Compound  Symmetry  Case  experiment  Theory  Remark  Result
Fe1 In5 La1  P4/mmm  Mg_In (12-fold site), 1 in 20  -  r2SCAN+rVV10  not the ground state  electronic density of states near the Fermi level (within about 0.4 eV) 0.515 states/eV per atom; near-EF spin polarization -21.16 %; net spin magnetisation per cell 8.371 μB; maximum site-projected spin moment 2.504 μB
BaMgAl2Si  Imm2  neutral Al vacancy (4-fold site), 25-atom cell  -  r²SCAN  -  electronic density of states near the Fermi level (within about 0.4 eV) 0.310 states/eV per atom
Ag5 Al7 Y1  C2  V_Al× (next to 4 Ag and 6 Al), 26-atom cell  -  r²SCAN  -  electronic density of states near the Fermi level (within about 0.4 eV) 0.261 states/eV per atom
Ru2 Si2 Yb1  I4/mmm  -  -  BEEF-vdW  -  electronic density of states near the Fermi level (within about 0.4 eV) 0.361 states/eV per atom
HfNbTi3C5  I4mm  neutral Ti vacancy (site 2 of 3), 50-atom cell  -  GGA-PBEsol  -  electronic density of states near the Fermi level (within about 0.4 eV) 0.260 states/eV per atom
Cr8 Nb3 W1  P3m1  Zr_Nb (next to 12 Cr, 3 Nb and 1 W), 1 in 9  -  optB88-vdW  -  electronic density of states near the Fermi level (within about 0.4 eV) 1.233 states/eV per atom
perovskite lanthanum vanadium trioxide  Pnma  -  ordered moment 1.3 μB (distorted perovskite, for V, neutron scattering)  GGA-PBEsol  not the ground state  electronic density of states near the Fermi level (within about 0.4 eV) 0.498 states/eV per atom; near-EF spin polarization 84.00 %; maximum site-projected spin moment 1.493 μB
1T-VS2  P-3m1  -  -  r2SCAN+D3(BJ)  -  electronic density of states near the Fermi level (within about 0.4 eV) 0.545 states/eV per atom; near-EF spin polarization 67.88 %; maximum site-projected spin moment 1.084 μB